With DFT-LDA, we obtain for the wurtzite InSb (11-20) surface (6.9 Å film) a valence band maximum below the vacuum level of 5.01 eV. As measured, InSb (F-43m) has an ionisation energy of 4.77 eV.

With DFT (PBE), we obtain for Li2PdAl [F-43m] an a of 6.103 angstrom, a mass per unit volume of 4.303 g/cm^3, a ⟨d$_{NN}$⟩ of 2.643 angstrom and a minimum distance between any two atoms of 2.643 angstrom. When it is measured, a = 6.033 Å (diffraction).

With r2SCAN+D3(BJ), we obtain for a sheet of β-GaSe [P63/mmc] (1 layer) a valence band maximum below the vacuum level of 6.06 eV. Measurements on GaSe (phase not stated) find an ionisation energy of 5.4 eV.

With rev-vdW-DF2, we obtain for a (10-10)-oriented film of Zn (about 11 Å thick, with Mg for the outermost Zn) a work function Φ of 3.83 eV.

With DFT (r2SCAN), we obtain for lacunar spinel GaV$_4$S$_8$ [F-43m] a DOS within ~0.4 eV of E$_F$ of 0.275 states/eV per atom, a near-E$_F$ spin polarization of -31.01 % and a maximum spin magnetic moment on a single atom of 1.313 μB. Experiment gives GaV4S8 (rhombohedral lacunar spinel, R3m) an ordered moment of 0.22 μB (for V, 1.5 K, powder neutron diffraction).

With SevenNet-l3i5 (machine-learned potential), we obtain for Bi$_2$AgNaO$_6$ [R3] a Debye temperature from elastic constants of 202.2 K.

With DFT (PBEsol), we obtain for NiPdSi$_2$ [Pmn2$_1$] (remark: doubtful: it includes the strain energy of another functional's geometry) a ΔH$_f$ of -0.55 eV per atom.

Calculations on a neutral Sb vacancy in YPtSb [F-43m] (24-atom cell) with DFT (PBEsol) yield an average outward displacement of the defect's nearest neighbors of 0.122 angstrom and a maximum host-atom displacement of 0.122 angstrom.

Calculations on a sheet of Sb4P3I3 with DFT (PBE) yield a computed E$_g$ of 0.67 eV.

With DFT (PBE), we obtain for In$_2$Ba$_3$Sb$_4$ [C2/m] a mass per unit volume of 5.521 g/cm^3, a ⟨d$_{NN}$⟩ of 3.166 angstrom, an a of 17.82 angstrom, a cell length b of 4.860 angstrom, a c-axis lattice parameter of 8.274 angstrom and a conventional unit cell angle β of 108.6 °.

Calculations on an atomically thin sheet of NbLaN$_2$Cl$_2$ [R3m] (1 layer) with PBE+D3(BJ) (remark: doubtful) yield a valence band maximum below the vacuum level of 6.99 eV.

Calculations on Zn$_6$Te$_3$S$_2$Se [P-4m2] with mBJ yield a computed E$_g$ of 2.20 eV.

Calculations on NbTiO4 [I-4m2] with HSE03 yield a maximum spin magnetic moment on a single atom of 0.452 μB.

With vdW-DF, we obtain for KCsNO$_8$Br [F222] a volume of 17.7 Å³/atom.

With DFT (PBEsol), we obtain for the NiCoSi$_4$ (101) surface [P4/mmm] (12.3 Å film) a DOS within ~0.2 eV of E$_F$ of 0.260 states/eV per atom.

Calculations on the VTaO$_5$ (010) surface [P2$_1$/m] (7.5 Å film) with DFT (r2SCAN) yield a valence band maximum below the vacuum level of 6.95 eV.

With PET-MAD-S 1.6 (machine-learned potential), we obtain for the AlAg (100) surface [P2/m] (13.5 Å film) a γ$_{surf}$ of 1.05 J/m^2.

With WC, we obtain for the bcc Cr (111) surface (11.4 Å film) (remark: doubtful: it includes the strain energy of another functional's geometry) a γ$_{surf}$ of 3.82 J/m^2. Measurements on Cr (bcc, Im-3m) find a mean surface energy of 2.32 J/m² (value for 0 K).

Calculations on the Co$_4$Ir (001) surface [C2/m] (16.1 Å film) with DFT (PBE) yield a DOS within ~0.2 eV of E$_F$ of 1.372 states/eV per atom, a near-E$_F$ spin polarization of -44.73 % and a maximum spin magnetic moment on a single atom of 1.859 μB.

Calculations on WZr$_3$O$_8$ [P-4m2] with DFT (PBE) yield a volume of 11.1 Å³/atom.

Calculations on a neutral Sb vacancy (V$_{\mathrm{Sb}}$) (next to 8 Ni and 4 Pt) in Ni$_3$Pt$_3$Sb$_2$ [P-4m2] (32-atom cell) with DFT (PBEsol) yield an average outward displacement of the defect's nearest neighbors of -0.095 angstrom and a maximum host-atom displacement of 0.191 angstrom.

Calculations on the FeB-type HfSi (100) surface (3.4 Å film) with DFT-LDA yield a DOS within ~0.2 eV of E$_F$ of 0.810 states/eV per atom.

Calculations on Ga$_2$NaKTe$_4$ [I422] with DFT (PBEsol) yield a single-crystal elastic constant C33 of 65.77 GPa, a single-crystal elastic constant C44 of 11.07 GPa, a highest zone-center phonon frequency of the computed cell of 223.3 1/cm, a ν$_{VRH}$ of 0.263, a polycrystalline P-wave velocity of 2.818 km/s and a polycrystalline transverse sound velocity of 1.598 km/s.

Calculations on Br substituting for Te (site 5 of 7) in GeBiSb3Te7 [P3m1] (14.3% Br) with rev-vdW-DF2 yield an a of 4.385 angstrom, a c-axis lattice parameter of 23.33 angstrom, a ⟨d$_{NN}$⟩ (dopant site, 6-fold coordination) of 3.172 angstrom and a relative variation of the volume per atom of 0.947 %.

Calculations on an atomically thin sheet of NbTaPdSe$_6$ [Cm] (1 layer) with PET-OMAD-S (machine-learned potential) (remark: doubtful: it includes the strain energy of another functional's geometry) yield a ΔH$_f$ of -0.71 eV per atom.

Calculations on WMoS4 [P-6m2] with DFT-LDA yield a computed widest gap in the density of states around E$_F$ of 0.727 eV and a computed energy separation between the highest filled and lowest empty states of 0.727 eV. Experiment gives WMoS4 (alloy, P63/mmc) a band gap of 1.4 eV (photoluminescence at ambient conditions).

With DFT-LDA, we obtain for the AgYSe$_2$ (11-20) surface [P3m1] (4.1 Å film) a computed E$_g$ of 1.69 eV.

With GW (G₀W₀@PBE), we obtain for Al$_4$AsPSb$_2$ [Pm] a computed E$_g$ of 1.28 eV.

Calculations on a (0001)-oriented film of TaSi$_2$ (about 9 Å thick) with DFT (PBE) yield a DOS within ~0.2 eV of E$_F$ of 0.798 states/eV per atom.

Calculations on a neutral C-on-Al antisite (C$_{\mathrm{Al}}$) (site 3 of 4) in Al$_8$BC$_5$ [R-3m] (42-atom cell, from the pure elements) with DFT (PBEsol) yield an energy of formation of 2.94 eV.

With DFT (PBE), we obtain for the (110) surface plane of TiO$_2$(B) (10.7 Å film) (remark: doubtful: it includes the strain energy of another functional's geometry) a γ$_{surf}$ of 0.53 J/m^2. In the lab, TiO2 (rutile, P42/mnm) shows a mean surface energy of 2.2 J/m² (calorimetry).

Calculations on the (11-20) surface of CuPt-ordered Ga2PAs [R3m] (6.0 Å film) with DFT (PBE) yield a valence band maximum below the vacuum level of 5.19 eV.